First-principles data

1. GeSiAs2O [Cc]: HSE06@PBE calculated E_gap 1.31 eV
2. PbBi2Te4, 2D slab: PBEsol ionisation energy 5.40 eV
3. Fe2Ni2B3 [C2/c, no. 15], P(B) (10-fold site), P doping level: 16.7%: LDA (remark: doubtful: the average over energy may be far from the value at the Fermi level itself, and can even change the other way) density of states within about 0.4 eV of the Fermi energy 0.718 states/eV per atom
4. ordered Sc0.5In0.5N [P3m1, no. 156]: r2SCAN mean electronic dielectric constant ε∞ 6.294
5. SnGe4STe4 [Cm, no. 8], Sb(Te) (site 2 of 4), site fraction 1/12: r2SCAN+rVV10 calculated largest gap near EF 0.438 eV, calculated gap between the highest occupied and lowest unoccupied levels 0.000 eV
6. Hf2Ga [I4/mcm, no. 140]: r2SCAN formation energy per atom -0.47 eV atom⁻¹
7. InGa2As3(010) [Imm2, no. 44], d_slab = 6.2 Å: PBEsol electron affinity χ 4.75 eV
8. 4H-SiC(10-10) [P63mc, no. 186], H-terminated 10.7 Å slab: PET-OMat-S (machine-learned potential) γ (relative to bulk and molecular H2) -0.168 J m-2
9. LiBGeO4(100) [I-4, no. 82], d_slab = 6.8 Å: PBE ionisation energy 5.88 eV
10. SnSi5C4Ge2 [P3m1], P substituting for Ge (3-fold site), 25% P: r2SCAN density of states within about 0.4 eV of the Fermi energy 0.221 states/eV per atom
11. AlIn2GaO6 [R3]: PBE (remark: doubtful: it includes the strain energy of another functional's geometry) alloy formation enthalpy from the R3 parent compounds In3GaO6 and Al3GaO6 48.07 meV per atom
12. TiSnS3Se [P3m1, no. 156]: rev-vdW-DF2 calculated gap between the highest occupied and lowest unoccupied levels 0.024 eV
13. anti-ThCr2Si2-type Ce2BiO2(101), d_slab = 3.9 Å: PBE work function 2.60 eV
14. AgCoAl [I4mm, no. 107], neutral Va(Ag), 27-atom simulation cell: PBEsol average nearest-neighbor outward relaxation at the defect site -0.024 Å, largest displacement of a host atom 0.097 Å
15. ordered In0.8Ga0.2P(100) [Imm2, no. 44], d_slab = 8.2 Å: PBEsol+D3(BJ) calculated E_gap 1.23 eV; vs experimental value: bulk In0.8Ga0.2P (alloy, F-43m): band gap = 1.54 eV (single crystal, 300 K, direct, absorption)
16. thortveitite (Sc2Si2O7) [C2/m], (110) surface, 10.1 Å film: rigid-ion Morse (force field) surface energy 1.15 J m-2
17. 2H-AlP(11-20), d_slab = 5.8 Å: WC electron affinity χ 4.57 eV
18. FeNiB(110) [Fmmm, no. 69], d_slab = 5.3 Å: PBEsol average nearest-neighbour interatomic distance 2.042 Å, slab thickness between the outermost nuclei 4.652 Å, minimum distance between any two atoms 1.973 Å
19. BaAl2Si2O8 [P-3], Sn substituting for Si, 1 in 6: PBEsol cell parameter a 5.355 Å, c-axis length 7.910 Å, average bond length at the dopant site (4 nearest neighbors) 1.930 Å, atomic volume change ΔΩ/Ω0 2.870 %
20. PtNiGeSi [Pmn21, no. 31]: PBEsol cell parameter a 3.528 Å, b 5.454 Å, c-axis length 5.882 Å, crystallographic density Dx 10.40 g cm⁻³, average nearest-neighbour interatomic distance 2.370 Å, minimum distance between any two atoms 2.334 Å
21. TaVN(100) [P4/nmm, no. 129], d_slab = 4.6 Å: PET-OMat-S (machine-learned potential) surface energy 2.68 J m-2
22. WMoIrCu5 [Amm2]: PBEsol mean atomic volume 12.9 A^3/atom
23. TiMo3N2(010) [Imm2, no. 44], d_slab = 6.3 Å: r2SCAN average nearest-neighbour interatomic distance 2.055 Å, slab thickness between the outermost nuclei 4.543 Å, minimum distance between any two atoms 2.002 Å
24. ordered GeS0.5Se0.5 [P21/m, no. 11], 2D slab, 4L: HSE06@PBE calculated minimum vertical band gap 1.650 eV; vs experimental value: bulk GeS0.5Se0.5 (alloy, Pnma): smallest direct gap = 1.38 eV (polarised absorption and photoreflectance)
25. MgHg2Te3(100) [I-4m2, no. 119], d_slab = 9.2 Å: PBE+D3(BJ) ionisation energy 5.17 eV
26. CaCo2Ge2(101) [I4/mmm, no. 139], d_slab = 7.4 Å: PET-OMat-S (machine-learned potential) surface energy 1.34 J m-2
27. α-Ge3N4: HSEsol calculated largest gap near EF 3.772 eV, calculated gap between the highest occupied and lowest unoccupied levels 3.772 eV
28. fcc Co, neutral Co(i), 27-atom simulation cell: PBEsol density of states within about 0.4 eV of the Fermi energy 1.096 states/eV per atom, spin polarisation of the electronic states near the Fermi level -43.16 %, net magnetic moment of the simulation cell (spin only) 43.39 μ_B, maximum local spin moment 1.646 μ_B
29. ordered Al0.25Ga0.75N [Pm-3m, no. 221]: PBEsol mean atomic volume 9.1 A^3/atom
30. CuAlCr4S8 [I-4m2, no. 119]: r2SCAN+rVV10 maximum local spin moment 2.758 μ_B; vs experimental value: CuAlCr4S8 (orthorhombic distorted breathing pyrochlore, Imm2): ordered moment = 2.2 μB (for Cr, 2 K, powder neutron diffraction)
31. InGa2N3 [P63mc], Al substituting for Ga (site 2 of 2), 1 in 12: r2SCAN energy of substitution -1.87 eV
32. Li2SiO3(110) [Cmc21, no. 36], d_slab = 4.6 Å: LDA ionisation energy 6.77 eV